First-principles data

crystal; symmetry; system; observed; theory; remark; result
Ni3Sb; P63/mmc; -; -; r2SCAN-L; -; density of states within about 0.4 eV of the Fermi level 0.808 states/eV per atom
RuInSn; P4/mbm; (1+1) SL; -; LDA; -; density of states within about 0.4 eV of the Fermi level 0.563 states/eV per atom
Hf2Zr3Rh; R-3m; -; -; r²SCAN; -; formation energy -0.22 eV per atom
MnSnNi6; P4/mmm; (1+1) SL; -; MACE-MPA-0 (machine-learned potential); -; bulk modulus 179 GPa
HgAsP; Pmma; (1+1) SL; -; r²SCAN; doubtful: it includes the strain energy of another functional's geometry; formation energy 0.07 eV per atom
FeNi4; I4/m; -; -; MACE-MPA-0 (machine-learned potential); -; "shear modulus (Hill average) 93.98 GPa; Young's modulus (Hill average) 244.1 GPa; elastic constant C11 304.4 GPa; elastic constant C12 135.9 GPa; elastic constant C13 167.0 GPa; elastic constant C33 268.7 GPa"
MoIrCo2; Amm2; -; -; r²SCAN; -; formation energy -0.07 eV per atom
ordered Cd0.75Mg0.25Se0.5S0.5; R3m; (2+2) SL; -; HSE06; -; calculated band gap 1.92 eV
NbSeSH; P3m1; (3+3) SL; -; HSE06+D3(BJ); -; electron effective mass 0.58 electron masses
SrCu2O2; I4_1/amd; -; -; rSCAN; -; hole mass (harmonic mean over directions) 0.805 m_e
GaTeSiAs; -; nanosheet, bilayer, 0° twist, Te atop Si; -; SevenNet-0+D3(BJ) (machine-learned potential); -; binding energy of the two layers 0.317 J/m²
ZrSnS4; I-4; -; -; PET-OMat-S (machine-learned potential); -; formation energy -0.77 eV per atom
MoNi3; P6_3/mmc; -; MoNi3 (Pmmn): volume 11.90 Å³/atom (diffraction); r²SCAN; -; volume 11.6 Å³ per atom
InGaBiAs; Pmm2; (1+1) SL; -; TASK; -; calculated band gap 0.00 eV
LiNbO3-type MgTiO3; R3c; -; MgTiO3 (R-3): formation enthalpy -1573.6 kJ/mol, or -3.2619 eV/atom; RPA@r2SCAN; -; formation energy -3.17 eV per atom
LaAgPb; P6_3mc; -; -; HSE06; -; calculated band gap 0.00 eV